DFT results

- wurtzite InAs, +2% uniaxial strain parallel to [1-100]: GGA-PBE cell volume per atom 30 Å³ per atom [experimental value: unstrained InAs (F-43m): volume 27.79 Å³/atom (diffraction)]
- TiO2 (space group Fm-3m), using the ZrO2 cell parameters: GGA-PBE computed energy gap 0.9 eV [experimental value: unstrained TiO2 (anatase, I41/amd): band gap 3.2 eV]
- MnGeCl6 (space group R3): MACE-MPA-0 (machine-learned potential) (remark: doubtful: it includes the strain energy of another functional's geometry) E_form -1.0 eV/atom
- BaSnP2O8 (space group C2/m): GGA-PBE conduction-band effective mass 0.70 m₀
- RbAlO2 (space group Fd-3m): r2SCAN meta-GGA computed energy gap 4.0 eV
- wurtzite SiC, hexagonal wurtzite as starting point: r2SCAN+rVV10 (remark: doubtful: it includes the strain energy of another functional's geometry) relative energy vs. the R3m polymorph 4.37 meV per atom
- Fe (space group Fm-3m): PET-OMat-S (machine-learned potential) B_0 108 GPa [experimental value: Fe (Im-3m): bulk modulus 173 GPa (single crystal, from single-crystal elastic constants)]
- cubic CuCr2O4: GGA-PBE max. atomic spin moment m_s 2.619 Bohr magnetons [experimental value: CuCr2O4 (Fddd): ordered moment 2.61 μB (for Cr, 2 K, neutron powder diffraction)]
- InAl (space group R-3m): GGA-PBE electronic DOS in a window of about ±0.2 eV centered on the Fermi energy 0.453 states/eV per atom
- Heusler Ni2MnSn (space group Fm-3m): BLYP total magnetic moment per atom 1.0 μB per atom [experimental value: saturation moment per atom 1.05 μB (L2_1 Heusler)]
- ZrSiC2 (space group R3m): GGA-PBE hole eff. mass (directional harmonic avg.) 0.789 m₀
- Li2P3 (space group C2/m): GW (G₀W₀@PBE) computed energy gap 1.4 eV
- TiNbSi4 (space group Pmma), -1.5% (001) biaxial strain: PET-OMat-S (machine-learned potential) cell volume per atom 14 Å³ per atom
- CdMg2Bi2 (space group P-3m1): DFT-LDA B_0 45 GPa
- Cd2HgZnS4 (space group P3m1), +0.8% (0001) biaxial strain: r2SCAN meta-GGA conduction-band effective mass 0.13 m₀
- wurtzite BP (space group P63mc): rev-vdW-DF2 hole eff. mass (directional harmonic avg.) 0.370 m₀, modulus of rigidity (Hill average) 163.2 GPa, aggregate Young's modulus Y (VRH) 366.4 GPa, c11 403.3 GPa, c12 56.65 GPa [experimental value: BP (F-43m): shear modulus 136 GPa, Young's modulus 362 GPa (polycrystal, nanoindentation)]